First-principles data

When ordered Ta5Ge1.5Si1.5 (space group Fmm2, no. 42) (uniaxial strain ∥ [100]: +1%) is calculated with PET-OMat-S (machine-learned potential), the average volume per atom is 17 Å^3/atom.
When Mo3TiN4 (space group P-3m1, no. 164) (+2% equibiaxial strain in (0001)) is calculated with SevenNet-l3i5 (machine-learned potential), the E_strain is 11.60 meV per atom and the average in-plane stress (tensile positive) is 9.205 GPa.
Experimentally, unstrained GeSe (orthorhombic layered, Pnma) has a smallest direct gap of 1.21 eV (300 K, photoreflectance). When α-germanium selenide (space group Pnma, no. 62) (uniaxial strain ∥ [001]: +0.75%) is calculated with GW (G₀W₀@PBE), the calculated lowest direct bandgap is 1.169 eV.
We ran revPBE on Ti3NbO8 (space group C2/m, no. 12) (uniaxial strain ∥ [100]: -1.2%) (remark: doubtful) and found that its average DOS within approximately ±0.4 eV of the Fermi level is 0.364 states/eV per atom.
When NiPt5Mn6 (space group Pmmm, no. 47) is calculated with PET-OMat-S (machine-learned potential) (remark: without LO-TO splitting), the highest-frequency Γ mode without LO–TO splitting is 257 cm^-1.
We ran PBE on Na5Sr2As3 (space group I4/mmm) and found that its formation energy is -0.6 eV per atom.
When an ultrathin sheet of TiS2 (titanium disulfide) is calculated with PW91, the conduction band minimum below the vacuum level is 5.8 eV.
When Al2NiRu (space group P4/mmm, no. 123) is calculated with PBEsol, the average volume per atom is 12 Å^3/atom.
When an ultrathin sheet of ordered Zr0.5Ti0.5SnS4 (in-plane strain: -1.5%, biaxial) is calculated with LDA, the vacuum work function is 6.5 eV.
When KScTi2O6 (space group I-42m) is calculated with PW91, the calculated bandgap is 2.1 eV.
We ran vdW-DF on Ir2Pt2GeSi3 (space group Pm) (remark: doubtful: it includes the strain energy of another functional's geometry) and found that its formation energy is -0.4 eV per atom.
Measurements on unstrained BN (P63/mmc) find a volume of 9.04 Å³/atom (diffraction). When h-boron nitride (space group P63/mmc, no. 194) (-1% equibiaxial strain in (0001)) is calculated with rev-vdW-DF2, the average volume per atom is 9 Å^3/atom.
We ran r2SCAN on GaIn2N2As (space group Imm2, no. 44) (remark: doubtful) and found that its θ_D^el is 365.1 K.
We ran PBEsol on CuSnPF (space group P4/mmm, no. 123) and found that its average DOS within approximately ±0.2 eV of the Fermi level is 0.140 states/eV per atom.
We ran PBEsol on CSi3 (space group P3m1, no. 156) and found that its average volume per atom is 15 Å^3/atom.
We ran PBE on ZrGa2-type Al2Ti (-0.75% equibiaxial strain in (001)) and found that its average DOS within approximately ±0.2 eV of the Fermi level is 0.421 states/eV per atom, its E_strain is 1.227 meV per atom and its average in-plane stress (tensile positive) is -1.675 GPa.